Calculated properties

## Po2Te3 [P3121]
r2SCAN+rVV10 results
D_calc: 7.51 g/cm^3
energy above the convex hull of competing phases: -13 meV atom⁻¹
E_coh: 2.50 eV per atom

## Ba2RuO5 [I4mm]
Boltzmann equation in r2SCAN results
off-diagonal share of κ_lat at 300 K with the r2SCAN meta-GGA: 8.00 %
r2SCAN Boltzmann-transport lattice thermal conductivity anisotropy (highest/lowest direction) at 300 K: 1.22
minimum principal component of κ_ph(300 K) from the BTE at the r²SCAN level: 1.79 W m-1 K-1
mode-averaged phonon linewidth normalized by frequency at 300 K with the r2SCAN meta-GGA: 3.5 %
average lattice thermal conductivity at 300 K from the Boltzmann transport equation with r2SCAN: 1.91 W m-1 K-1

## sodium hexachlorotitanate (Na2TiCl6) [P-3m1]
r2SCAN+rVV10 results
pressure dependence of the mean index of refraction d⟨n⟩/dP: 31.52 10⁻³ per GPa
max. stress optical coefficient (SOC): 26.11 per TPa
maximum M_2 (longitudinal acoustic mode): 38.75 10⁻¹⁵ s³/kg
maximum Brillouin figure of merit n⁷p²/(ρv): 531 10⁻⁹ m² s/kg

## Zn2Sn2As3P [C2]
Boltzmann equation in r2SCAN+rVV10 results
fraction of the phonon thermal conductivity carried by interband tunneling at 300 K (r2SCAN BTE): 0.54 %
r2SCAN Boltzmann-transport lattice thermal conductivity anisotropy (highest/lowest direction) at 300 K: 1.11
minimum principal component of κ_ph(300 K) from the BTE at the r²SCAN level: 17.53 W m-1 K-1
average phonon linewidth-to-frequency ratio at 300 K from the Boltzmann transport equation with r2SCAN: 1.05 %
average lattice thermal conductivity at 300 K from the Boltzmann transport equation with r2SCAN: 18.55 W m-1 K-1
measured: ZnSnP0.5As1.5 (alloy, I-42d): thermal conductivity 2.8 W/(m K) (300 K, flash thermal diffusivity)